Simulation summary

## BiSbTeSe2(11-20) slab (R3m, rhombohedral)
r2SCAN+rVV10 results
specific surface energy: 0.52 J m⁻²

## Bi3Na2RbTe3S3 (C2/m, monoclinic)
HSE06 results
calculated Eg (direct): 1.95 eV
calculated fundamental gap including spin–orbit effects: 1.11 eV

## TaGe2 (Pnma, orthorhombic)
r2SCAN results
G: 104 GPa
E-modulus: 254 GPa

## Nd4PoTe5 (Pmc21)
r2SCAN+rVV10 results
remark: 4f moments left out
net spin moment: 0.00 μ_B/atom

## Zr2MgN (P63/mmc, hexagonal)
r2SCAN results
mass density: 5.05 g/cm3
E_compound − E_competing phases: 56 meV/atom
cohesive energy Ec: 5.45 eV per atom
density of states at the Fermi level: 0.46 per eV per atom

## SnNb2O6 (R3)
HSE06 results
calculated Eg (direct): 3.80 eV
calculated fundamental gap including spin–orbit effects: 3.58 eV
experimental value: SnNb2O6 (C2/c): band gap 2.3 eV

## Ir8Ni15B6 (Fm-3m, cubic)
r2SCAN results
G: 52 GPa
E-modulus: 146 GPa

## ferroelectric orthorhombic HfO2, no spin
r2SCAN results
mean atomic volume: 11.1 Å³ per atom
experimental value: HfO2 (P21/c): volume 11.53 Å³/atom (diffraction)